Calculated properties

We ran HSE06 on Tl6SI4 (space group P4/mnc, #128) and found that its cell volume per atom is 40.6 A^3/atom. Measurements on it find a volume of 36.69 Å³/atom (293 K, diffraction).

We ran BLYP on spinel ZnFe2O4 (space group Fd-3m) and found that its bulk modulus B_0 is 144 GPa. Measurements on it find a bulk modulus of 174 GPa (powder, synchrotron X-ray diffraction in He or Ne).

We ran optB86b-vdW on A15 V3Ge (space group Pm-3n, #223) and found that its bulk modulus B_0 is 194 GPa. When it is measured, the bulk modulus is 168 GPa.

When CaFe4Sb12 (space group Im-3) is calculated with HSEsol, the cell parameter a is 9.130 angstrom. In the lab, it shows a = 9.171 Å (skutterudite).

When Ti2AlN MAX phase is calculated with rVV10, the ΔH_f is -1.18 eV/atom.

We ran HSE06 on USi3 (space group Pm-3m, #221) and found that its ΔH_f is -0.42 eV/atom. Experimentally, it has a formation enthalpy of -128.9 kJ/mol (tellurium reaction calorimetry).

When alpha-CoI2 is calculated with r2SCAN+U+rVV10 (remark: in its own antiferromagnetic order), the magnetic moment is 0.00 Bohr magnetons per atom.

When orthorhombic Ag2SO4 (space group Fddd) is calculated with PBEsol, the cell volume per atom is 13.6 A^3/atom. In experiments on Ag2SO4 (Fddd), the volume is 13.40 Å³/atom (diffraction).